First-principles data

When InS (Pnnm) is measured, the volume is 23.29 Å³/atom (diffraction).
Task: estimate the CHGNet 0.3.0+D3(BJ) (machine-learned potential) result for InS (P-6m2, #187).
Answer: volume 26.1 Å³ per atom

Task: estimate the rVV10 result for Ge2Sc2Te5 (P-3m1, #164).
Answer: volume 29.8 Å³ per atom

Task: estimate the DFT-PBEsol result for Cs2HgSe (Fm-3m).
Answer: volume 37.8 Å³ per atom

Task: estimate the SevenNet-0 (machine-learned potential) result for CoPd2PtSi4 (Pm, #6).
Answer: volume 14.5 Å³ per atom

Q: What does MACE-MPA-0 (machine-learned potential) give for Sn3SiO8 (Immm) (Imm2 order)?
A: The volume is 11.4 Å³ per atom.

Task: estimate the DFT-r2SCAN result for L12 Cu3Pt.
Answer: volume 12.6 Å³ per atom

Task: estimate the PET-MAD-S 1.6 (machine-learned potential) result for Hf2O9Sr3Zr (P4/mmm, #123) (-3% biaxial strain in the (001) plane).
Answer: volume 13.4 Å³ per atom

Task: estimate the rev-vdW-DF2 result for ordered Sn0.75Ge0.25O (C2/m, #12) (at 3 GPa).
Answer: volume 16.0 Å³ per atom

Task: estimate the MACE-MPA-0 (machine-learned potential) result for Pt5Si6 (C2/c, #15) (at 6 GPa).
Answer: volume 15.5 Å³ per atom

Experiment gives SSiZr (P4/nmm) a volume of 16.95 Å³/atom (diffraction).
Task: estimate the DFT-r2SCAN result for SSiZr (P4/nmm, #129).
Answer: volume 17.1 Å³ per atom

Q: What does PET-OMAD-S (machine-learned potential) give for ScGaN2 (P4/mmm) (-0.5% biaxial strain in the (100) plane)?
A: The volume is 10.4 Å³ per atom.

Q: What does SevenNet-l3i5+D3(BJ) (machine-learned potential) give for ordered In0.625Ga0.375Te0.375Se0.625 (Cm, #8) (-2% uniaxial strain along [010])?
A: The volume is 29.9 Å³ per atom.

Task: estimate the DFT-PBE result for Al7Fe5Ho (Imm2, #44).
Answer: volume 14.4 Å³ per atom

Q: What does DFT-PBEsol give for LaPb2TaO6 (Pmm2)?
A: The volume is 17.1 Å³ per atom.

Q: What does MACE-MPA-0 (machine-learned potential) give for HfSi2N4 (R3m)?
A: The volume is 10.5 Å³ per atom.

When unstrained Ru2Th (Fd-3m) is measured, the volume is 18.67 Å³/atom (diffraction).
Task: estimate the DFT-PBEsol result for MgCu2-type Ru2Th (-1% biaxial strain in the (001) plane).
Answer: volume 18.0 Å³ per atom